DFT results

DFT-HSE06 predicts that AlGaSb₂ (R3m, #160) has a calculated minimum direct energy gap of 0.970 eV.
DFT-HSE06 gives MgSe₃TeZn₃ (Amm2, #38) (+3% biaxial strain in the (001) plane, other dimensions held) a calculated minimum direct energy gap of 1.997 eV.
r2SCAN0 predicts that BaK₂Mo₂O₈ (R3̄m, #166) (+2% uniaxial strain along [1-100], other dimensions held) has a calculated minimum direct energy gap of 7.197 eV.
DFT-HSE06 predicts that AlBeGaSe₄ (I4̄, #82) has a calculated minimum direct energy gap of 2.784 eV and a hole eff. mass (directional harmonic avg.) of 0.437 m_0.
HISS+SOC gives GaOSe₂Y (P4/nmm, #129) (on the lattice of YInOSe2) a calculated minimum direct energy gap of 1.860 eV.
DFT-HSE06 predicts that thortveitite-type indium pyrosilicate (+2% uniaxial strain along [001]) has a calculated minimum direct energy gap of 4.794 eV, an energy difference ΔE with respect to the unstrained lattice of 2.386 meV atom⁻¹ and an applied uniaxial stress (σ > 0 for tension) of 3.241 GPa.
DFT-PBEsol gives calcium nitride fluoride (R3̄m, #166) a calculated minimum direct energy gap of 2.078 eV.
DFT-HSE06 gives palladium(IV) fluoride (Fdd2, #43) (+0.8% biaxial strain in the (001) plane) a calculated minimum direct energy gap of 2.968 eV.
DFT-HSE06 gives CsK4CuO2Se (P4/mmm) (+1.5% uniaxial strain along [001], other dimensions held) a calculated minimum direct energy gap of 2.545 eV.
SOGGA11-X predicts that GeSi3 (P-6m2) (-1% biaxial strain in the (0001) plane) has a calculated minimum direct energy gap of 3.304 eV.
DFT-PBEsol predicts that HfLu₂MgO₆ (R3̄, #148) has a calculated minimum direct energy gap of 4.329 eV.
DFT-r2SCAN gives AlBNP (P3m1) (at 5 GPa) a calculated minimum direct energy gap of 1.811 eV.
DFT-HSE06 predicts that GeIn₂MgN₄ (I4̄2m, #121) (-1.5% biaxial strain in the (100) plane) has a calculated minimum direct energy gap of 2.003 eV, an energy difference ΔE with respect to the unstrained lattice of 3.902 meV atom⁻¹ and a direction-averaged in-plane stress σ_ip (positive for tension) of -3.140 GPa.
DD-RSH-CAM predicts that Ga₂MgSe₃Te (P1, #1) has a calculated minimum direct energy gap of 2.921 eV.
r2SCAN+D3(BJ) gives AsCa₂NaO (P4/mmm, #123) (on the lattice of NaCa2SbO) a calculated minimum direct energy gap of 1.420 eV.
DFT (LDA) gives BiNaTe₂ (R3̄m, #166) a calculated minimum direct energy gap of 1.229 eV.
r2SCAN+D3(BJ) predicts that Ag₂MgS₄Si (I4̄2m, #121) has a calculated minimum direct energy gap of 2.121 eV.
DFT-r2SCAN gives dibismuth tetroxide (C2/c, #15) a calculated minimum direct energy gap of 1.750 eV. When it is measured, the band gap is 2.0 eV (powder).
AM05 gives Mg₂STe (R3m, #160) (+4.5% biaxial strain in the (0001) plane) a calculated minimum direct energy gap of 1.694 eV.
DFT-HSE06 gives B₄CO₄ (I4̄, #82) (at 2.5 GPa) a calculated minimum direct energy gap of 7.363 eV.
RS-DDH gives Al₂S₅SeZn₃ (R3, #146) (-0.5% biaxial strain in the (0001) plane) a calculated minimum direct energy gap of 3.833 eV.
MGGAC predicts that In3AlP2As2 (P3m1) (-4.5% uniaxial strain along [1-100], other dimensions held) has a calculated minimum direct energy gap of 1.591 eV.
PBE0 predicts that Al₂GaLu₂N₅ (R3̄m, #166) has a calculated minimum direct energy gap of 3.904 eV, a Voigt–Reuss–Hill shear modulus of 115.2 GPa, a Young's modulus (Voigt–Reuss–Hill average) of 294.7 GPa, a C11 of 420.3 GPa, a C12 of 148.5 GPa and a C13 of 93.62 GPa.
DFT-HSE06 predicts that Pb₆SSe₅ (C2/m, #12) (+1% biaxial strain in the (100) plane) has a calculated minimum direct energy gap of 0.837 eV, an energy difference ΔE with respect to the unstrained lattice of 1.367 meV atom⁻¹ and a direction-averaged in-plane stress σ_ip (positive for tension) of 0.752 GPa.